DFT results

| Crystal | Symmetry | Theory | Remark | Result | measured |
|---|---|---|---|---|---|
| hexagonal MoCoP<sub>2</sub> | #194 | PBEsol | - | magnetic moment 0.00 μB per atom | - |
| trigonal Ag<sub>2</sub>PtBr<sub>6</sub> | #162 | HSE06 | - | calculated least direct gap 1.62 eV | - |
| SrClF | P-62m | r2SCAN | - | formation energy -3.49 eV per atom | - |
| rhombohedral CaPbTi<sub>2</sub>O<sub>6</sub> | #146 | r2SCAN | - | density 6.11 g/cm³; energy above competing phases 30 meV/atom; cohesive energy 6.10 eV/atom | - |
| 2H-cuprous aluminate | #194 | DD-r2SCANH with spin-orbit coupling | - | excess of the least direct gap over the band gap by DD-r2SCANH 0.44 eV | - |
| CaMg2Au | Cmcm | r2SCAN, for the best-conducting or the mean polarisation | above a zero of ε1 at 4.79 eV that is too damped to count | energy of the lowest plasmon for the best-conducting or the mean polarisation 9.17 eV | - |
| monoclinic bismuth ferrite | #9 | r2SCAN | - | magnetic moment 0.00 μB per atom | BiFeO3 (perovskite): saturation moment per atom 0.01 μB (in a saturating field, 5 K, weak ferromagnetism of canted antiferromagnet, epitaxial film, SQUID magnetometry) |
| tetragonal RbCo<sub>2</sub>As<sub>2</sub> | #139 | PBEsol | - | resistivity at 300 K of a square wire 8 nm wide 31.2 μΩ cm | - |
| rock-salt neodymium phosphide | - | r2SCAN | - | volume 25.8 Å³ per atom | volume 24.72 Å³/atom (diffraction) |
| MnCl3 | R3 | r2SCAN+rVV10 | - | formation energy -1.39 eV per atom | - |
| orthorhombic potassium cyanate | #38 | PBEsol | - | magnetic moment 0.00 μB per atom | - |
| monoclinic neodymium dititanate | #14 | r2SCAN, of the electrons alone, at long wavelengths | - | refractive index 2.276; birefringence 0.110 | - |
| monoclinic Si<sub>2</sub>H<sub>2</sub>BrCl | #6 | HSE06 | - | calculated least direct gap 3.43 eV | - |
| trigonal La<sub>2</sub>SbBr<sub>2</sub> | #164 | r2SCAN+rVV10 | - | spin polarisation of the current, negative for the minority spin 0.0 %; root-mean-square Fermi velocity 5.19 10⁵ m/s; lowest plasma frequency of any direction 0.71 eV; resistivity times mean free path 33.7 10⁻¹⁶ Ω m²; resistivity times mean free path, along the best axis 23.0 10⁻¹⁶ Ω m²; resistivity times mean free path, along the worst axis 507.4 10⁻¹⁶ Ω m² | - |
| TaVH4 | P3m1 | r2SCAN | - | volume 7.0 Å³ per atom | - |
| rhombohedral cesium hexafluoroantimonate | #148 | r2SCAN | - | electronic permittivity 2.03; lowest optical vibration at Γ 68 cm⁻¹; highest vibration at Γ, with the longitudinal shift 674 cm⁻¹ | - |